- rock-salt YSe [Fm-3m]: SCAN atomic volume 23.8 Å3/atom; vs experiment: volume = 23.76 Å³/atom (diffraction)
- hexagonal ordered Ge0.75Si0.25 [P6_3mc]: r²SCAN atomic volume 22.1 Å3/atom
- WZ InP, +1.6% uniaxial strain along [1-100]: SevenNet-l3i5 (machine-learned potential) atomic volume 26.7 Å3/atom; vs experiment: unstrained InP (F-43m): volume = 25.03 Å³/atom (diffraction)
- FeNiB2 [Pmc21]: MACE-MPA-0 (machine-learned potential) atomic volume 7.9 Å3/atom
- cubic I1 Na1 [Fm-3m]: LDA atomic volume 30.7 Å3/atom; vs experiment: volume = 33.90 Å³/atom (diffraction)
- NaLaTi2O6 [Amm2], +2.4% biaxial strain in the (010) plane: SevenNet-0+D3(BJ) (machine-learned potential) atomic volume 12.1 Å3/atom
- tetragonal Al1 As3 Ga2 [I-4m2]: GFN1-xTB (tight binding) atomic volume 23.2 Å3/atom
- monoclinic O8 Ru3 Ti1 [P2/m], -2% biaxial strain in the (001) plane: GGA-PBEsol atomic volume 10.2 Å3/atom
- tetragonal Ag1 F1 O1 Sr1 [P4/nmm], at 2 GPa: PET-OMat-S (machine-learned potential) atomic volume 15.6 Å3/atom
- Ga4Te2SeS [Pm]: MACE-MPA-0+D3(BJ) (machine-learned potential) atomic volume 26.1 Å3/atom
- tetragonal Ge1 N4 Si2 Zn1 [I-4], -1% uniaxial strain along [001]: MACE-MPA-0 (machine-learned potential) atomic volume 11.5 Å3/atom
- trigonal ordered SnS0.5Se1.5 [P3m1]: PBE+D3(BJ) atomic volume 24.8 Å3/atom
- trigonal C2 Ge5 Pb1 [P3m1]: SevenNet-0 (machine-learned potential) atomic volume 18.2 Å3/atom
- cubic ordered SrZr0.5Ti0.5O3 [Fm-3m]: GGA-PBEsol atomic volume 12.9 Å3/atom
- AlB7N6P2 [Pm]: optB88-vdW atomic volume 12.1 Å3/atom
- trigonal Al1 La5 O9 [P3m1]: GGA-PBE atomic volume 15.5 Å3/atom